Calculated properties

According to PBEsol, a slab cut parallel to the (001) plane of HfTa₂Ge₂Si₄ (approximately 13 Å thick, indexed in the ordered unit cell, with Ti on the outermost Si sites) has an average distance from each atom to its closest neighbor of 2.628 Å, a vertical height h between the lowest and highest atoms of 11.76 Å and a distance from a substituted site to the nearest host atom in the film of 2.737 Å.
At the vdW-DF2 level, Cd at the In position (Cd_In) in InAl₃AsSb₃ (#160) (1 out of 4) (remark: doubtful: it includes the strain energy of another functional's geometry) shows a ΔE_sub of 0.19 eV.
At the SevenNet-l3i5 (machine-learned potential) level, beta-SbO2 (C2/c) shows a formation energy per atom of -1.37 eV per atom. As measured, Sb2O4 (phase not stated) has a formation enthalpy of -908 kJ/mol (298 K).
According to PBE, the (010) surface of NbTiO4 (Cmmm) (13.6 Å film) has a density of states within about 0.2 eV of the Fermi energy of 0.583 states/eV per atom.
According to LDA, a neutral vacant Ge site (Va_Ge) (site 3 of 7) in Ge₇Si (#156) (supercell size: 32 atoms) has a calculated energy gap between occupied and unoccupied states of 0.000 eV.
At the PBEsol level, K2WBrCl5 (I4mm) (remark: doubtful) shows a density of states within about 0.4 eV of the Fermi energy of 0.744 states/eV per atom.
According to PBE, Hf substituting for W in W (Im-3m) (1 in 32) has a density of states within about 0.4 eV of the Fermi energy of 0.439 states/eV per atom.
According to r²SCAN+rVV10, Ag₃In₂BiO₆ (#12) has a bulk modulus B0 of 121 GPa.
According to PBEsol, a slab cut parallel to the (110) plane of BeNi (ca. 11 Å thick, outermost beryllium exchanged for titanium) has a work function Φ of 3.52 eV.
At the LDA level, YIn₃Ga₃AlN₈ (#6) shows an enthalpy of mixing ΔH_mix from the Pm end members In₄Ga₃AlN₈ and Y₄Ga₃AlN₈ of 6.059 meV per atom.
At the PBE level, the (11-20) surface of CoCuSi4 (R-3m) (5.8 Å film) shows a work function Φ of 5.02 eV.
At the PBE level, SnSb (P4/mmm) shows a density of states within about 0.2 eV of the Fermi energy of 0.565 states/eV per atom.
According to RPBE, the (10-10) surface of SnO2 (P3121) (10.6 Å film) (remark: doubtful: it includes the strain energy of another functional's geometry) has a γ_surf of 0.21 J/m^2.
At the WC level, TaVN₂ (#174) shows a density of states within about 0.4 eV of the Fermi energy of 0.245 states/eV per atom.
According to PBEsol, CoFe (100) (#65) (t_film = 4.2 Å) has an average distance from each atom to its closest neighbor of 2.373 Å, a film thickness t from the outermost nuclear positions of 2.695 Å and a shortest interatomic distance of 2.361 Å.
According to PBE, the (11-20) surface of CdHgSSe (P3m1) (8.4 Å film) (remark: doubtful: it includes the strain energy of another functional's geometry) has a γ_surf of 0.16 J/m^2.
At the PBE level, a freestanding sheet of BiSc₃Se₂TeS₃ shows an alloy formation energy referenced to the corresponding BiSc₃Se₂Te₄ and BiSc₃Se₂S₄ sheets of -3.877 meV per atom.
At the PW91 level, YAg₂ (100) (#139) (t_film = 7.3 Å) (remark: doubtful: it includes the strain energy of another functional's geometry) shows a γ_surf of 1.25 J/m^2.
At the PBE+D4 level, LaO (110) (#225) (t_film = 9.0 Å) shows a density of states within about 0.2 eV of the Fermi energy of 0.690 states/eV per atom.
According to PBEsol, MgLiP (101̄0) (#189) (t_film = 17.0 Å) (remark: doubtful: it includes the strain energy of another functional's geometry) has a γ_surf of 1.08 J/m^2.
According to PBE, the (010) surface of Ca2WN2 (C2/m) (10.3 Å film) has a work function Φ of 3.06 eV.
According to PBEsol, CdHgSeTe (112̄0) (#160) (t_film = 6.7 Å) has an ionization potential of 5.25 eV.
According to PBEsol, a slab cut parallel to the (110) plane of Ta (ca. 14 Å thick, outermost tantalum exchanged for gold) has an average distance from each atom to its closest neighbor of 2.782 Å, a vertical height h between the lowest and highest atoms of 11.33 Å and a distance from a substituted site to the nearest host atom in the film of 2.769 Å.
At the LDA level, a freestanding sheet of BiSbSe₃ (#160) (1 monolayer) shows an EA of 5.08 eV.
At the PBEsol level, Li₂MnCoAs₂ (001) (#115) (t_film = 12.4 Å) (remark: doubtful) shows a calculated E_gap of 0.00 eV.
At the PBE level, ZrTiO₄ (100) (#51) (t_film = 7.8 Å) (remark: doubtful: it includes the strain energy of another functional's geometry) shows a γ_surf of 0.65 J/m^2.
According to rev-vdW-DF2, a freestanding sheet of 2H-MoTe₂ (#194) (2 layers thick) (remark: doubtful) has a direction-averaged hole mass mh (harmonic mean) of 8.391 mₑ.
According to PBE0@PBE, Ga₂TeSe (#164) has a calculated E_gap of 1.68 eV. In experiments on GaTe0.5Se0.5 (alloy, monoclinic, C2/m), the band gap is 1.8 eV (nanostructure, photoluminescence).
At the r²SCAN+D3(BJ) level, a neutral vacant S site (Va_S) (next to 3 W) in TaWS₂Se₂ (#156) (pure-element reservoirs, 24-atom supercell) shows a defect formation enthalpy ΔHf of 4.02 eV.
At the PBE+D3(BJ) level, Cl at the S position (Cl_S) (next to 1 Ti and 2 Zr) in ZrTiS₂Se₂ (#6) (1 out of 8) shows a density of states within about 0.4 eV of the Fermi energy of 0.239 states/eV per atom.
According to PBE, wurtzite CdS (101̄0) (t_film = 10.9 Å) has an EA of 4.50 eV. In the lab, CdS (P63mc) shows an electron affinity of 4.5 eV (approximate value).
According to PBEsol, a neutral vacant Cu site (Va_Cu) in 2H-CuInO₂ (supercell size: 32 atoms) has a mean outward displacement of first-shell atoms from the defect site of 0.080 Å and a greatest distance moved by any host atom of 0.170 Å.